Calculated properties

r2SCAN gives rhombohedral Ru4Al3 (space group R-3) a largest atom-resolved magnetic moment of 1.44 μB, a net magnetization of 0.00 T, an absolute value of the spin polarization at EF of 0.00 % and a lowest energy among non-FM spin configurations, referenced to FM of -7 meV per magnetic atom.
r2SCAN gives tetragonal CuFeS2 (copper iron disulfide) (space group I-42d) a largest atom-resolved magnetic moment of 3.36 μB, a net magnetization of 0.00 T and a lowest energy among non-FM spin configurations, referenced to FM of -392 meV per magnetic atom. Experimentally, it has an ordered moment of 3.23 μB (chalcopyrite, tetragonal, for Fe, 300 K, powder neutron diffraction).
r2SCAN gives orthorhombic Ta2CoNiGe2 (space group Pmn21) a largest atom-resolved magnetic moment of 0.85 μB, a net magnetization of 0.14 T, an absolute value of the spin polarization at EF of 25 % and a lowest energy among non-FM spin configurations, referenced to FM of 18 meV per magnetic atom.
r2SCAN gives inverse spinel copper(II) ferrite (space group Imma) a largest atom-resolved magnetic moment of 3.79 μB, a net magnetization of 0.16 T and a lowest energy among non-FM spin configurations, referenced to FM of -212.8 meV per magnetic atom. When CuFe2O4 (tetragonal spinel, I41/amd) is measured, the saturation magnetisation is 0.17 T.
r2SCAN predicts that cubic Fe7Sn (space group Im-3m) has a largest atom-resolved magnetic moment of 2.85 μB, a net magnetization of 2.08 T, an absolute value of the spin polarization at EF of 20 % and a lowest energy among non-FM spin configurations, referenced to FM of 155 meV per magnetic atom.
r2SCAN+U predicts that orthorhombic MnHfO3 (space group Ibca) has a largest atom-resolved magnetic moment of 4.21 μB, a net magnetization of 0.00 T and a lowest energy among non-FM spin configurations, referenced to FM of -12 meV per magnetic atom.
r2SCAN gives Co15OsAl15B (space group Cm) a largest atom-resolved magnetic moment of 0.78 μB, a net magnetization of 0.01 T and an absolute value of the spin polarization at EF of 8 %.
r2SCAN predicts that orthorhombic YZr2V3N3 (space group Pmm2) has a largest atom-resolved magnetic moment of 0.97 μB, a net magnetization of 0.00 T and an absolute value of the spin polarization at EF of 6 %.
r2SCAN predicts that orthorhombic MnNi3Al4 (space group Cmmm) has a largest atom-resolved magnetic moment of 3.12 μB, a net magnetization of 0.00 T, an absolute value of the spin polarization at EF of 0.00 % and a lowest energy among non-FM spin configurations, referenced to FM of -35 meV per magnetic atom.
r2SCAN predicts that TaAgAu (space group P4/nmm) (remark: the magnetic order is undecided) has a largest atom-resolved magnetic moment of 0.32 μB, a net magnetization of 0.10 T, an absolute value of the spin polarization at EF of 8 % and a lowest energy among non-FM spin configurations, referenced to FM of 0.0 meV per magnetic atom.
r2SCAN predicts that rhombohedral Ti3Cr2Tc2 (space group R-3m) has a largest atom-resolved magnetic moment of 2.54 μB, a net magnetization of 0.00 T, an absolute value of the spin polarization at EF of 0.00 % and a lowest energy among non-FM spin configurations, referenced to FM of -203 meV per magnetic atom.
r2SCAN+rVV10 predicts that rhombohedral NiCoCrNbO6 (space group R-3) has a largest atom-resolved magnetic moment of 2.46 μB, a net magnetization of 0.00 T and a lowest energy among non-FM spin configurations, referenced to FM of -58 meV per magnetic atom.
r2SCAN predicts that cubic Ni7Si (space group Fm-3m) has a largest atom-resolved magnetic moment of 0.87 μB, a net magnetization of 0.51 T, an absolute value of the spin polarization at EF of 64 % and a lowest energy among non-FM spin configurations, referenced to FM of 32 meV per magnetic atom.
r2SCAN gives RuTaO5 (space group P2/m) a largest atom-resolved magnetic moment of 0.63 μB, a net magnetization of 0.00 T and a lowest energy among non-FM spin configurations, referenced to FM of -56 meV per magnetic atom.
r2SCAN predicts that rhombohedral AcFe9Si4 (space group R-3m) (remark: the magnetic order is undecided) has a largest atom-resolved magnetic moment of 2.73 μB, a net magnetization of 0.00 T, an absolute value of the spin polarization at EF of 0.00 % and a lowest energy among non-FM spin configurations, referenced to FM of -2 meV per magnetic atom.
revTPSS gives tetragonal Mn5GeB2 (space group I4/mcm) a largest atom-resolved magnetic moment of 1.86 μB, a net magnetization of 1.24 T, an absolute value of the spin polarization at EF of 33 % and a lowest energy among non-FM spin configurations, referenced to FM of 65 meV per magnetic atom.
r2SCAN gives tetragonal Eu4MgC3P2 (space group I-4m2) (remark: the magnetic order is undecided) a largest atom-resolved magnetic moment of 6.82 μB, a net magnetization of 1.59 T, an absolute value of the spin polarization at EF of 100 % and a lowest energy among non-FM spin configurations, referenced to FM of 2 meV per magnetic atom.
r2SCAN predicts that monoclinic CuAu8In7Se16 (space group P2) has a largest atom-resolved magnetic moment of 0.38 μB, a net magnetization of 0.00 T and a lowest energy among non-FM spin configurations, referenced to FM of -5 meV per magnetic atom.
r2SCAN predicts that orthorhombic Ni13Ir3 (space group Amm2) has a largest atom-resolved magnetic moment of 0.95 μB, a net magnetization of 0.77 T, an absolute value of the spin polarization at EF of 56 % and a lowest energy among non-FM spin configurations, referenced to FM of 45 meV per magnetic atom.
r2SCAN+rVV10 gives rhombohedral TlTeO4 (space group R-3m) (remark: the magnetic order is undecided) a largest atom-resolved magnetic moment of 0.09 μB, a net magnetization of 0.04 T, an absolute value of the spin polarization at EF of 73 % and a lowest energy among non-FM spin configurations, referenced to FM of 3 meV per magnetic atom.
r2SCAN gives monoclinic FeHf29N40 (space group C2/m) a largest atom-resolved magnetic moment of 3.21 μB, a net magnetization of 0.00 T and a lowest energy among non-FM spin configurations, referenced to FM of -2 meV per magnetic atom.
r2SCAN predicts that trigonal Fe2Ga (space group P-3m1) has a largest atom-resolved magnetic moment of 2.62 μB, a net magnetization of 1.57 T, an absolute value of the spin polarization at EF of 21 % and a lowest energy among non-FM spin configurations, referenced to FM of 116 meV per magnetic atom.
r2SCAN+U gives alpha-manganese(II) molybdate (space group C2/m) a largest atom-resolved magnetic moment of 4.16 μB, a net magnetization of 0.00 T and a lowest energy among non-FM spin configurations, referenced to FM of -4 meV per magnetic atom.
r2SCAN gives orthorhombic MnTi2O5 (space group Pbam) a largest atom-resolved magnetic moment of 4.23 μB, a net magnetization of 0.00 T and a lowest energy among non-FM spin configurations, referenced to FM of -13 meV per magnetic atom.
r2SCAN+U+rVV10 predicts that triclinic Cu19O20 (space group P-1) has a largest atom-resolved magnetic moment of 0.64 μB, a net magnetization of 0.00 T, an absolute value of the spin polarization at EF of 0.00 % and a lowest energy among non-FM spin configurations, referenced to FM of -34 meV per magnetic atom.
r2SCAN predicts that MnAuHg (space group I4mm) has a largest atom-resolved magnetic moment of 4.31 μB, a net magnetization of 0.96 T, an absolute value of the spin polarization at EF of 22 % and a lowest energy among non-FM spin configurations, referenced to FM of 48 meV per magnetic atom.
r2SCAN+rVV10 gives hexagonal Na3CoPt2Sn3 (space group P-62m) a largest atom-resolved magnetic moment of 1.49 μB, a net magnetization of 0.00 T, an absolute value of the spin polarization at EF of 0.00 % and a lowest energy among non-FM spin configurations, referenced to FM of -122 meV per magnetic atom.
r2SCAN predicts that tetragonal Ti2CuHg (space group P4mm) (remark: the magnetic order is undecided) has a largest atom-resolved magnetic moment of 0.96 μB, a net magnetization of 0.06 T, an absolute value of the spin polarization at EF of 13 % and a lowest energy among non-FM spin configurations, referenced to FM of 0.3 meV per magnetic atom.
r2SCAN+U predicts that Y5W4Mo2O26 (space group P-1) (remark: the magnetic order is undecided) has a largest atom-resolved magnetic moment of 0.67 μB, a net magnetization of 0.02 T and a lowest energy among non-FM spin configurations, referenced to FM of 0.0 meV per magnetic atom.
HSE06 gives rhombohedral La2FeGaO6 (space group R32) a largest atom-resolved magnetic moment of 3.98 μB, a net magnetization of 0.00 T and a lowest energy among non-FM spin configurations, referenced to FM of -123 meV per magnetic atom.
r2SCAN+U gives triclinic Ni17Rh2O20 (space group P-1) a largest atom-resolved magnetic moment of 1.67 μB, a net magnetization of 0.06 T and a lowest energy among non-FM spin configurations, referenced to FM of -89.5 meV per magnetic atom.
r2SCAN+rVV10 gives trigonal BaLa12 (space group P-3) a largest atom-resolved magnetic moment of 0.19 μB, a net magnetization of 0.00 T, an absolute value of the spin polarization at EF of 1 % and a lowest energy among non-FM spin configurations, referenced to FM of 31 meV per magnetic atom.